DFT results

GGA-PBEsol gives rhombohedral MoTaCSi in R3m (-0.8% biaxial strain in the (0001) plane) a density of states N(E) averaged over approximately EF ± 0.2 eV of 0.776 states/eV per atom, an average Fermi velocity of 3.934 10⁵ m/s, a ΔE vs. the undeformed cell of 1.334 meV per atom and a half-trace of the in-plane stress tensor (compression negative) of -1.931 GPa.
Experiment gives unstrained FeAl (Pm-3m) an ordered moment of 0 μB (for Fe). GGA-PBE predicts that FeAl in Pm-3m (+2% uniaxial strain along [001], other dimensions held) has a density of states N(E) averaged over approximately EF ± 0.2 eV of 1.133 states/eV per atom, an average Fermi velocity of 2.937 10⁵ m/s, a spin polarization ratio near the Fermi energy of -78.89 %, a largest atomic spin magnetic moment of 0.836 Bohr magnetons, a ΔE vs. the undeformed cell of 3.691 meV per atom and a σ_uniaxial (tensile > 0) of 4.585 GPa.
rVV10 predicts that trigonal Pt₃SSe₅ in P3m1 (-2% biaxial strain in the (0001) plane) has a density of states N(E) averaged over approximately EF ± 0.2 eV of 0.209 states/eV per atom.
LDA gives cubic Pb₃Sr in Pm3̄m (remark: doubtful) a density of states N(E) averaged over approximately EF ± 0.2 eV of 0.455 states/eV per atom and an average Fermi velocity of 4.628 10⁵ m/s.
r2SCAN+D3(BJ) gives monoclinic Al₄Se₃Te₃ in P2/m a density of states N(E) averaged over approximately EF ± 0.2 eV of 0.147 states/eV per atom.
WC gives cubic TiH₂ (-1.5% biaxial strain in the (110) plane) a density of states N(E) averaged over approximately EF ± 0.2 eV of 0.503 states/eV per atom and an average Fermi velocity of 1.969 10⁵ m/s.
LDA gives orthorhombic MoTa in Cmmm a density of states N(E) averaged over approximately EF ± 0.2 eV of 0.723 states/eV per atom.
GGA-PBE gives rhombohedral Sn₂ZrCu₂Ca in R3m (on the lattice of CaAu2ZrSn2) a density of states N(E) averaged over approximately EF ± 0.2 eV of 0.237 states/eV per atom.
GGA-PBEsol gives rhombohedral NbTiCN in R3m a density of states N(E) averaged over approximately EF ± 0.2 eV of 0.340 states/eV per atom and an average Fermi velocity of 6.435 10⁵ m/s.
GGA-PBEsol gives hexagonal Ru₆MoW in P6̄m2 (-2% biaxial strain in the (0001) plane) a density of states N(E) averaged over approximately EF ± 0.2 eV of 0.979 states/eV per atom, a ΔE vs. the undeformed cell of 25.23 meV per atom and a half-trace of the in-plane stress tensor (compression negative) of -14.74 GPa.
GGA-PBEsol gives purple plague (Al₂Au) in Fm3̄m (+0.8% uniaxial strain along [001]) a density of states N(E) averaged over approximately EF ± 0.2 eV of 0.301 states/eV per atom, an average Fermi velocity of 11.02 10⁵ m/s, a ΔE vs. the undeformed cell of 0.253 meV per atom and a σ_uniaxial (tensile > 0) of 0.583 GPa.
GGA-PBE predicts that monoclinic SnCuAg₂ in Pm (+2.4% uniaxial strain along [010]) has a density of states N(E) averaged over approximately EF ± 0.2 eV of 0.290 states/eV per atom and a σ_uniaxial (tensile > 0) of 1.285 GPa.
GGA-PBE gives cubic RuZrBa₂O₆ in Fm3̄m a density of states N(E) averaged over approximately EF ± 0.2 eV of 0.269 states/eV per atom, a spin polarization ratio near the Fermi energy of -98.09 % and a largest atomic spin magnetic moment of 1.392 Bohr magnetons.
r2SCAN+rVV10 gives a sheet of TiSe2 a density of states N(E) averaged over approximately EF ± 0.2 eV of 0.269 states/eV per atom.
WC gives orthorhombic WTa in Cmmm (+2.4% biaxial strain in the (001) plane) a density of states N(E) averaged over approximately EF ± 0.2 eV of 0.706 states/eV per atom and an average Fermi velocity of 6.716 10⁵ m/s.
GGA-PBE predicts that rutile VO2 in P42/mnm (+2.25% shear strain between [001] and [110]) has a density of states N(E) averaged over approximately EF ± 0.2 eV of 0.513 states/eV per atom, a spin polarization ratio near the Fermi energy of 96.55 %, a largest atomic spin magnetic moment of 1.052 Bohr magnetons, a ΔE vs. the undeformed cell of 1.989 meV per atom and a shear stress of 2.820 GPa.